First-principles data

monoclinic AsLiO₅V in P2₁/m
functional: r²SCAN+U
volume: 12.0 Å³/atom
experimental value: AsLiO5V (Pnma): volume = 11.39 Å³/atom (diffraction)

Co₇Nb₆ μ phase
functional: PBEsol
volume: 13.2 Å³/atom

monoclinic Cu₂GeSe₂Te₂Zn in C2
functional: HSE06
volume: 24.7 Å³/atom

monoclinic Ag₂MnNiO₄ in P2/m
functional: r²SCAN+U
volume: 11.8 Å³/atom

monoclinic RuS₁₆W₇ in Cm, spin-unpolarized
functional: HSE06+D3
volume: 16.8 Å³/atom

triclinic N₃SrW in P1
functional: HSE06
volume: 14.3 Å³/atom

triclinic FeO₂₄P₆SbTi₂Zn₂ in P1
functional: r²SCAN+U
volume: 12.3 Å³/atom

tetragonal BaGe₂Rh₂ in I4/mmm
functional: r2SCAN
volume: 21.4 Å³/atom

LaHSiO3 in P-62c
functional: r2SCAN
volume: 12.9 Å³/atom

monoclinic Bi₃SbSe₆ in P2₁/m
functional: r²SCAN+rVV10
volume: 29.3 Å³/atom

AlN in F-43m
functional: r²SCAN+rVV10
volume: 10.4 Å³/atom
experimental value: AlN (P63mc): volume = 10.43 Å³/atom (diffraction)

tetragonal AlFe₆Ge in P4/mmm
functional: r2SCAN
volume: 11.5 Å³/atom

MgTeO4 in P21/c
functional: HSE06+D3
volume: 10.8 Å³/atom

tetragonal Gd₄S₃Si in I4/mmm
functional: r2SCAN
volume: 22.9 Å³/atom

orthorhombic CdN₁₆Nb₁₅ in Fmm2
functional: r2SCAN
volume: 10.8 Å³/atom

trigonal Ba₇O₄₈RhTa₁₆ in P-31m
functional: r²SCANh
volume: 15.2 Å³/atom